First-principles data

Formula & Symmetry & Case & Functional & Remark & Result & expt. \\
\hline
As2TeSe2 & C2/m & - & r2SCAN+rVV10 & - & shear modulus 18 GPa; Young's modulus 45 GPa & - \\
MgBa2SeO6 & Fm-3m & - & DFT-r2SCAN & - & density 6.22 g/cm³; energy above competing phases 36 meV/atom; cohesive energy 4.77 eV/atom & - \\
MnFeGa & P63/mmc & (21-30) surface & DFT-r2SCAN & - & surface energy 1.8 J/m² & - \\
AuSr2Sb & Fm-3m & - & r2SCAN+rVV10 & - & shear modulus 26 GPa; Young's modulus 64 GPa & - \\
AlZnSbTe & R3m & - & DD-r2SCANH with spin-orbit coupling & - & theoretical band gap 2.0 eV & - \\
sulvanite VCu3S4 & - & (100) slab & r2SCAN+rVV10 & may be polar & surface energy 0.9 J/m² & - \\
Heusler Ni2MnSn & Fm-3m & - & r2SCAN+DMFT at 600 K with a fixed double counting & - & magnetic ions' share of the states at the poorer edge of the gap by DMFT, taken as 0 if there is no gap or a wide band sets it 0.00 % & - \\
CoMgGe2O6 & C2/c & - & r2SCAN+U & - & shear modulus 66 GPa; Young's modulus 170 GPa & - \\
YNb2O5N & Pnma & - & DFT-r2SCAN & - & volume 12 Å³ per atom & - \\
CaV2O4 & Fddd & - & r2SCAN+U & - & largest atomic moment 1.55 μB; magnetisation 0.00 T; lead of parallel spins over the best other order -2 meV per magnetic atom & CaV2O4 (monoclinic distorted CaFe2O4-type, P21/c): ordered moment 0.97 μB (single crystal, for V, 6 K, single-crystal neutron diffraction) \\
olivine-type Ca2SiS4 & - & - & diffusion Monte Carlo on cohesion (with LDA's fixed nodes) & - & cohesive energy by diffusion Monte Carlo 4.74 eV per atom & - \\
NiFe4 & R-3m & - & DFT-r2SCAN & - & density 8.04 g/cm³; energy above competing phases 22 meV/atom; cohesive energy 4.70 eV/atom; states at Fermi level 0.60 per eV per atom & - \\